First-principles data

* Ti6Sb2N [P-3m1]: r²SCAN reflectance (450 nm) 46 %, reflectance (550 nm) 50 %, reflectance (633 nm) 55 %, reflectance (650 nm) 56 %
* Nb4SiC2 [Cmcm, #63]: r²SCAN interband ε2 (3 eV) 14, interband ε2 (5 eV) 12
* Rb2Ni3Se4 [Fddd]: r²SCAN electron mass (along b) 0.99 m_e, electron mass (along c) 1.2 m_e, electron mass (along a) 1.6 m_e
* CaPdSn [P-62m, #189]: r²SCAN permittivity at 633 nm (ε1) -4.0, permittivity at 633 nm (ε2) 15
* SnVSe4 [C2/m, #12], 119Sn Mössbauer spectrum: r2SCAN+rVV10 isomer shift against CaSnO3 or SnO2 (Sn) 1.66 mm/s, quadrupole splitting (Sn) -0.23 mm/s, field gradient Vzz (Sn) 2.66 ×10²¹ V/m², field gradient's asymmetry (Sn) 0.62
* Y2Au [Cmc21, #36]: r²SCAN calculated band gap 0.00 eV
* CuCd3Br8 [C2/m, #12]: r2SCAN+rVV10 nearest neighbours (Cu–Br) 2.47 Å, nearest neighbours (Cd–Br) 2.70 Å
* SrCu3Zn2 [Cmcm, #63]: r²SCAN permittivity at 633 nm (ε1) -16, permittivity at 633 nm (ε2) 14
* CrCo2Rh [I-4m2, #119]: r²SCAN bulk modulus 175 GPa
* Na2Cd3(P2O7)2 [P-1, #2]: r²SCAN field gradient Vzz (Na) -1.26 ×10²¹ V/m², field gradient's asymmetry (Na) 0.58, quadrupole coupling size (Na) 3.17 MHz, highest NQR line (Na) 1.67 MHz
* Sr2Ru3O8 [C2/m]: r²SCAN elastic constant (C44) 38.2 GPa, elastic constant (C55) 51.7 GPa, elastic constant (C66) 12.0 GPa, elastic constant (C15) -7.2 GPa, elastic constant (C25) -7.5 GPa, elastic constant (C35) -5.1 GPa
* V3Zn [Cmmm]: r²SCAN absorption of a small sphere in water (400 to 700 nm) 12 μm²/μm³, absorption of a small sphere in water (700 to 1350 nm) 4.8 μm²/μm³
* C8N4S3 [P21/c, #14]: r2SCAN+rVV10 volume 15.4 Å³ per atom; vs experiment: volume 15.92 Å³/atom (150 K, diffraction)
* MnNiRh3 [Pnma]: r²SCAN formation energy -0.14 eV per atom
* La3Pd2Sn3 [Cmcm], 119Sn Mössbauer spectrum: r²SCAN mean isomer shift against CaSnO3 or SnO2 1.85 mm/s
* Y2AgAu3Al4 [P-4m2, #115]: r²SCAN interband ε2 (0.5 eV) 57, interband ε2 (0.75 eV) 31, interband ε2 (1 eV) 27, interband ε2 (1.25 eV) 19, interband ε2 (1.5 eV) 17, interband ε2 (2 eV) 9.8